Computed values

We ran PBE on Hf2Ti2VN5 in C2/m (+1% biaxial strain in the (001) plane) and found that its near-Fermi-level density of states (DOS, window half-width ≈ 0.2 eV) is 0.384 states/eV per atom. We ran LDA on CsCaH3 in Pm-3m (under biaxial strain of +2% in the (111) plane) and found that its electron effective mass is 0.43 m_e. When InAl2GaSe6 in R3 is calculated with LDA (remark: doubtful: the gap is so narrow that the bands may be inverted), the electron effective mass is 0.05 m_e. When Ni2GeSi in P21/m is calculated with MACE-MPA-0 (machine-learned potential), the E_f is -0.41 eV per atom. When TiNb3C2N2 in R3m is calculated with PET-OMat-S (machine-learned potential), the C44 is 141.7 GPa. We ran PET-OMAD-S (machine-learned potential) on fluorite-type CoSi2 in Fm-3m (under biaxial strain of -1.5% in the (001) plane) and found that its total energy per atom referenced to zero strain is 4.810 meV per atom and its mean biaxial stress (tension positive) is -3.995 GPa. We ran PBE on Fe3Ni8Si5 in Pm-3m and found that its E_f is -0.31 eV per atom. We ran r2SCAN on RuNiSi in F-43m and found that its E_f is 0.04 eV per atom. We ran PBEsol on Lu4IrAuAg2 in R-3m (uniaxial strain ε = -2.4% along [0001]) and found that its V/N is 20.0 Å3/atom. We ran PW91 on GeSiO4 in I-4 and found that its theoretical minimum direct band gap is 4.592 eV. When Nb3W3Co6Ni in Cm is calculated with PET-OMat-S (machine-learned potential), the bulk modulus is 224 GPa. When Se2S in C2 ((001)-plane biaxial strain: -3%, cell clamped out of plane) is calculated with PET-OMAD-S+D3(BJ) (machine-learned potential) (remark: doubtful: it relaxed to a cell whose proportions differ from the given one's by over 8%), the total energy per atom referenced to zero strain is 8.306 meV per atom and the mean biaxial stress (tension positive) is -2.369 GPa. When InGa2Sb3 in Imm2 (external pressure of 1 GPa) is calculated with PET-MAD-S 1.6 (machine-learned potential), the V/N is 30.2 Å3/atom. When CaTeO3 in P21/m is calculated with r2SCAN, the electron effective mass is 1.00 m_e. When SbAsNb2O8 in P1 is calculated with PET-OMat-S (machine-learned potential), the Voigt–Reuss–Hill shear modulus is 40.24 GPa, the VRH Young's modulus is 99.09 GPa, the isotropic Poisson ratio (VRH) is 0.231, the polycrystalline longitudinal elastic wave velocity vl is 4.754 km s⁻¹, the transverse elastic wave velocity in the polycrystal is 2.810 km s⁻¹ and the Debye temperature (elastic) is 385.8 K. We ran optB88-vdW on WMoSe2Te2 in P3m1 (-1% biaxial strain in the (0001) plane) and found that its V/N is 24.1 Å3/atom. When AuAlSn2 in P-3m1 is calculated with PBE, the near-Fermi-level density of states (DOS, window half-width ≈ 0.2 eV) is 0.385 states/eV per atom and the average Fermi velocity is 7.379 10⁵ m/s. When SnGeTe2 in Cm is calculated with LDA, the V/N is 28.3 Å3/atom. When CaSrSn2O6 in P4/mmm is calculated with PBEsol, the a-axis length is 4.039 Å, the unit-cell edge length c is 8.076 Å, the volumetric mass density is 5.811 g/cm^3, the mean nearest-neighbour (NN) spacing is 2.182 Å, the shortest Sr nearest-neighbour distance is 2.856 Å and the distance from strontium to the furthest atom in its first coordination sphere is 2.879 Å. We ran SevenNet-0 (machine-learned potential) on Hg3Bi2 in Pn-3m (remark: without LO-TO splitting) and found that its top zone-centre optical mode is 64 cm⁻¹. When MnCoTe2S2 in Pm is calculated with PET-OMat-S (machine-learned potential), the bulk modulus is 115 GPa. When WMo3S6Te2 in Imm2 is calculated with r²SCAN+D3(BJ), the distance from tellurium to the furthest atom in its first coordination sphere is 2.708 Å. When Pd2InBi in Pmn21 is calculated with r2SCAN, the theoretical band gap is 0.00 eV. When Ga4SbAs2P in P-42m is calculated with PBE+D3 (remark: without LO-TO splitting), the top zone-centre optical mode is 324 cm⁻¹. We ran GW (G0W0@PBEsol) on WMoS2Se2 in P3m1 (uniaxial strain ε = -1% along [11-20]) and found that its theoretical minimum direct band gap is 1.975 eV. As measured, WMoS2Se2 (alloy, P63/mmc) has an optical gap of 1.74 eV (nanostructure, UV-Vis absorbance). When Mg2SSe in F-43m is calculated with PBE, the E_f is -1.34 eV per atom. When NaBiTeSe in P3m1 (P3m1 chemical order, 50% hetero-pairs) is calculated with PBE, the volumetric mass density is 4.813 g/cm^3, the mean nearest-neighbour (NN) spacing is 2.890 Å, the a-axis length is 5.152 Å and the unit-cell edge length c is 26.33 Å. We ran rev-vdW-DF2 on NbRh in Pmma and found that its near-Fermi-level density of states (DOS, window half-width ≈ 0.2 eV) is 1.017 states/eV per atom and its average Fermi velocity is 4.035 10⁵ m/s. When 2H-SnS2 in P-3m1 (+0.8% biaxial strain in the (0001) plane) is calculated with PBE+D3(BJ), the lowest optical phonon frequency at Γ (imaginary shown as negative) is 196.8 cm⁻¹ and the mean electronic dielectric constant ε∞ is 8.190. Experimentally, unstrained SnS2 (P-3m1) has an electronic permittivity of 5.7 (along c, infrared reflectivity). When MoGeSi in I4mm (+2% biaxial strain in the (001) plane) is calculated with LDA (VWN) (remark: doubtful), the near-Fermi-level density of states (DOS, window half-width ≈ 0.2 eV) is 0.119 states/eV per atom. When alpha-NaH2N in Fddd (+4.5% strain along the [001] axis, no transverse cell relaxation) is calculated with mBJ, the electron effective mass is 0.63 m_e. We ran PBEsol on a nanosheet of WSe2 (lattice fixed to that of WS2) and found that its electron effective mass is 0.49 m_e.